First-principles data

crystal & symmetry & system & functional & remark & result & measured \\
\hline
Co₇Ru & Amm2, orthorhombic & ε_[010] = +2%, uniaxial & DFT-PBE & - & mean density of states in a window of roughly ±0.2 eV centred on EF 1.089 states/eV per atom; spin polarization near the Fermi level -41.12 %; maximum local spin moment 1.678 μ_B; strain-induced change in total energy 4.274 meV/atom; uniaxial stress (tension positive) 6.249 GPa & - \\
ordered CdSe₀.₅Te₀.₅ & P4/mmm, tetragonal & - & rSCAN & - & mean density of states in a window of roughly ±0.2 eV centred on EF 0.278 states/eV per atom; average Fermi velocity 4.180 10⁵ m/s & - \\
AlZnMn₂ & P4/mmm, tetragonal & ε_[001] = -0.8%, uniaxial & DFT-PBEsol & - & mean density of states in a window of roughly ±0.2 eV centred on EF 0.686 states/eV per atom; average Fermi velocity 3.671 10⁵ m/s; spin polarization near the Fermi level -47.59 %; maximum local spin moment 2.445 μ_B; strain-induced change in total energy 0.403 meV/atom; uniaxial stress (tension positive) -0.709 GPa & - \\
Nb2NAsO & P2/m & - & TPSS & - & mean density of states in a window of roughly ±0.2 eV centred on EF 0.519 states/eV per atom & - \\
Ru₂SrBaO₆ & Imm2, orthorhombic & - & AM05 & - & mean density of states in a window of roughly ±0.2 eV centred on EF 0.568 states/eV per atom; spin polarization near the Fermi level -6.14 %; maximum local spin moment 1.063 μ_B & - \\
NiZr & P4/nmm, tetragonal & at 7.5 GPa & DFT-PBEsol & - & mean density of states in a window of roughly ±0.2 eV centred on EF 0.982 states/eV per atom; average Fermi velocity 3.055 10⁵ m/s & - \\
BiGa₃Tl₃Li & P4mm, tetragonal & - & DFT-PBEsol & doubtful & mean density of states in a window of roughly ±0.2 eV centred on EF 0.264 states/eV per atom & - \\
SnIn₃Au₂ & R3m, rhombohedral & ε_[11̄00] = +0.5%, uniaxial & DFT-PBEsol & - & mean density of states in a window of roughly ±0.2 eV centred on EF 0.357 states/eV per atom; strain-induced change in total energy 0.118 meV/atom; uniaxial stress (tension positive) 0.264 GPa & - \\
TiTaSi₂ & Cmmm, orthorhombic & - & DFT-PBE & doubtful & mean density of states in a window of roughly ±0.2 eV centred on EF 0.543 states/eV per atom & - \\
Al₄C₂Sn & R3m, rhombohedral & - & DFT (LDA) & - & mean density of states in a window of roughly ±0.2 eV centred on EF 0.223 states/eV per atom & - \\
KMnP & P4/nmm & -1.5% biaxial strain in the (001) plane & DFT-PBE & not the ground state & mean density of states in a window of roughly ±0.2 eV centred on EF 0.703 states/eV per atom; spin polarization near the Fermi level -39.81 %; maximum local spin moment 1.736 μ_B; strain-induced change in total energy 3.231 meV/atom; mean in-plane stress (negative in compression) -1.268 GPa & unstrained KMnP (P4/nmm): ordered moment 3.96 μB (powder, for Mn, 12 K, neutron diffraction) \\
Pb₂MnHfSi₂ & C2/m, monoclinic & in the unit cell of NbMnPb₂Si₂ & DFT-PBEsol & - & mean density of states in a window of roughly ±0.2 eV centred on EF 0.624 states/eV per atom; spin polarization near the Fermi level -30.61 %; maximum local spin moment 3.350 μ_B & - \\